DFT results

We ran PET-MAD-S 1.6 (machine-learned potential) on Si6CGe5 (P3m1, trigonal) and found that its atomic volume is 19.4 Å3/atom. We ran PET-OMat-S (machine-learned potential) on ordered Mg0.5Hg0.5Se (R3m, rhombohedral) (+1% equibiaxial strain in (10-10)) and found that its atomic volume is 29.1 Å3/atom. When ordered Sn0.5Si1.5GeC (Pmm2, orthorhombic) is calculated with PET-OMAD-S (machine-learned potential) (remark: doubtful: it relaxed to a cell whose proportions differ from the given one's by over 8%), the atomic volume is 16.4 Å3/atom. We ran r2SCAN on Ag4Br3Cl (Pm-3m) and found that its heat of formation is -0.56 eV atom⁻¹. When Ge3ZrHf2O9 (P4/mmm, tetragonal) is calculated with WC, the calculated E_g^dir is 1.674 eV. When Ag2BiNbO6 (R-3, rhombohedral) is calculated with optB88-vdW (remark: doubtful: it includes the strain energy of another functional's geometry), the heat of formation is -1.42 eV atom⁻¹. We ran PBE on 4H hexagonal Ag (starting from the P63/mmc structure) (remark: doubtful) and found that its mean carrier speed at the Fermi energy is 13.90 10⁵ m/s. When a nanosheet of ordered Ge0.5Sn0.5Se2 is calculated with r2SCAN, the calculated band gap is 0.47 eV. We ran HSE06@PBE on β-GaS (P63/mmc) (-2.25% biaxial strain in the (0001) plane, other dimensions held) and found that its calculated E_g^dir is 3.089 eV. When unstrained GaS (hexagonal, P63/mmc) is measured, the smallest direct gap is 3.05 eV. When In3PAs2 (Imm2, orthorhombic) is calculated with PBE+D4 (remark: doubtful: it includes the strain energy of another functional's geometry), the heat of formation is -0.16 eV atom⁻¹. We ran MACE-MPA-0 (machine-learned potential) on ordered W0.25Mo0.75N (P-6m2, hexagonal) and found that its atomic volume is 9.9 Å3/atom. We ran PBEsol on GeTa4C4Sn (Imm2) and found that its volumetric mass density is 10.02 g/cm3, its avg. NN distance r_NN is 2.120 Å, its unit-cell parameter a is 3.349 Å, its lattice parameter b is 3.406 Å, its c-axis lattice parameter is 27.99 Å and its mean radius of the first coordination shell around the tantalum site is 2.059 Å. When Pb4SnS4Se (R3m, rhombohedral) (-0.8% equibiaxial strain in (11-20)) is calculated with SevenNet-l3i5 (machine-learned potential), the strain energy per atom is 0.941 meV atom⁻¹ and the mean biaxial stress (tension positive) is -0.700 GPa. When Mg5CdO6 (C2/m, monoclinic) (-0.75% equibiaxial strain in (001)) is calculated with PBEsol, the first-shell Cd bond distance (max.) is 2.280 Å and the strain perpendicular to the (001) plane is 0.388 %. We ran LDA on PtAgRu3 (R3m, rhombohedral) and found that its atomic volume is 14.1 Å3/atom. When B2 RuZr (Pm-3m) is calculated with PBEsol, the atomic volume is 16.9 Å3/atom. In experiments on RuZr (Pm-3m), the volume is 17.16 Å³/atom (diffraction). We ran SCAN on Y2SSe2 (P-6m2) (-1% biaxial strain in the (0001) plane) and found that its strain energy per atom is 3.333 meV atom⁻¹ and its mean biaxial stress (tension positive) is -1.773 GPa. We ran PBEsol on Pt (Fm-3m) and found that its single-crystal elastic constant C44 is 78.34 GPa, its Poisson's ratio (Voigt–Reuss–Hill average) is 0.395, its longitudinal acoustic velocity (polycrystalline average) is 4.194 km s⁻¹, its polycrystalline transverse sound velocity is 1.748 km s⁻¹ and its Debye temperature from elastic wave velocities is 238.9 K. When it is measured, the C44 is 76.5 GPa (single crystal, 300 K), the Poisson's ratio is 0.39 (fcc, 293 K), the longitudinal speed of sound is 4075 m/s (fcc), the transverse speed of sound is 1.67 km/s (298 K) and the Debye temperature is 225 K (fcc, 298 K). When ScGaN2 (R-3m) is calculated with WC, the atomic volume is 10.4 Å3/atom. We ran SevenNet-l3i5 (machine-learned potential) on ordered CoGe0.25Si0.75 (P21, monoclinic) and found that its atomic volume is 11.3 Å3/atom. When HfTiSi2 (Pmc21) (-2.4% uniaxial strain along [100]) is calculated with LDA (VWN), the density of electronic states g(E) within roughly 0.2 eV on either side of the Fermi level is 0.307 states/eV per atom. We ran PBEsol on Ga2AsSb (R3m) (+4.5% uniaxial strain along [0001], other dimensions held) and found that its density of electronic states g(E) within roughly 0.2 eV on either side of the Fermi level is 0.054 states/eV per atom, its strain energy per atom is 18.10 meV atom⁻¹ and its uniaxial stress (tension positive) is 4.791 GPa. When matlockite-type BaFCl (P4/nmm, tetragonal) is calculated with r2SCAN, the lowest optical phonon frequency at Γ (imaginary shown as negative) is 82.51 cm⁻¹. We ran LDA on ordered Cd0.5Zn0.5O (P3m1, trigonal) (-1% [0001] uniaxial strain) and found that its calculated band gap is 0.00 eV.